Computed values

PtSSe (No. 156) was studied in HSE06 hybrid DFT, where its computed widest gap near the Fermi level equals 0.520 eV and its computed gap between filled and empty levels equals 0.520 eV. Within DFT (PBE), a neutral Sn monovacancy (V<sub>Sn</sub>) (site 1 of 2) in Sn<sub>2</sub>Cu<sub>2</sub>AgNi<sub>3</sub> (No. 65) (32-atom cell) is found to have a mean outward shift of the defect site's first shell of neighbours of -0.096 Å and a largest shift of a host atom of 0.386 Å. Al<sub>2</sub>BeO<sub>4</sub> (No. 11) was studied in DFT (PBEsol), where its hole mass (harmonic mean over directions) equals 2.295 m_e. PbGeSi<sub>14</sub> (No. 111) was studied in HSE06 hybrid DFT, where its computed widest gap near the Fermi level equals 0.613 eV and its computed gap between filled and empty levels equals 0.613 eV. Within PBE+D3(BJ), In at the Pt position (In<sub>Pt</sub>) in PtSnS<sub>4</sub> (No. 164) (under +2% of biaxial strain in the (0001) plane, 11.1% In) is found to have a lattice constant a of 3.687 Å, a lattice constant c of 10.32 Å, a mean distance from the doped site to its 6 nearest neighbours of 2.619 Å and a change in volume per atom of -0.191 %. Within r2SCAN meta-GGA, Be at the B position (Be<sub>B</sub>) in CuBS<sub>2</sub> (No. 122) (1 in 8) is found to have a lattice constant a of 5.008 Å, a lattice constant c of 9.121 Å, a mean distance from the doped site to its 4 nearest neighbours of 2.077 Å and a change in volume per atom of 1.740 %. A neutral Pb monovacancy (V<sub>Pb</sub>) in TaPb<sub>2</sub>YO<sub>6</sub> (No. 38) (30-atom cell) was studied in HSE06@PBE, where its computed widest gap near the Fermi level equals 2.752 eV and its computed gap between filled and empty levels equals 1.547 eV. PtHfSi(010) surface (No. 62) (5.9 Å film) was studied in PET-OMat-S (machine-learned potential), where its surface energy equals 2.11 J/m². Within DFT (PBE), Heusler FeCo<sub>2</sub>Si is found to have an energy of formation of -0.36 eV per atom. Experimentally, FeCo2Si (Fm-3m) has a formation enthalpy of -154 kJ/mol (powder, 298 K, high-temperature direct synthesis calorimetry). Within DFT (PBE), CdAg<sub>3</sub>(0001) surface (No. 194) (4.8 Å film) (remark: doubtful: it includes the strain energy of another functional's geometry) is found to have a surface energy of 0.58 J/m². Within rev-vdW-DF2, Sn<sub>2</sub>Pb<sub>2</sub>SeS<sub>3</sub> (No. 42) (remark: doubtful: it includes the strain energy of another functional's geometry) is found to have an energy of formation of -0.58 eV per atom. A (100)-oriented film of Sn<sub>2</sub>Zn<sub>2</sub>Ba (about 7 Å thick, with Cs for the outermost Ba) was studied in DFT (PBEsol), where its mean distance to the nearest neighbour equals 2.876 Å, its height between the outermost atoms equals 5.917 Å and its distance from a replaced site to the nearest atom of the rest of the film equals 3.797 Å. An isolated sheet of MoTiTe<sub>2</sub>Se<sub>2</sub> was studied in MACE-MPA-0 (machine-learned potential), where its energy of mixing from TiMoSe4 and TiMoTe4 as such sheets equals -2.570 meV/atom. Within SevenNet-0 (machine-learned potential), GaAlSc<sub>2</sub>O<sub>6</sub> (No. 146) is found to have a shear modulus (Hill average) of 79.75 GPa, a Young's modulus (Hill average) of 208.1 GPa, an elastic constant C11 of 321.4 GPa, an elastic constant C12 of 156.7 GPa, an elastic constant C13 of 106.7 GPa and an elastic constant C33 of 246.2 GPa. Within DFT (PBEsol), Mo<sub>3</sub>NbHf<sub>2</sub>N<sub>6</sub> (No. 189) is found to have a longitudinal speed of sound in a polycrystal of 7.470 km/s, a transverse speed of sound in a polycrystal of 4.354 km/s and an elastic Debye temperature of 655.5 K. Within MACE-MPA-0 (machine-learned potential), a (010)-oriented surface of ZnBe3STeSe2 (Cm, No. 8) (11.4 Å thick film) is found to have a surface energy of 0.55 J/m².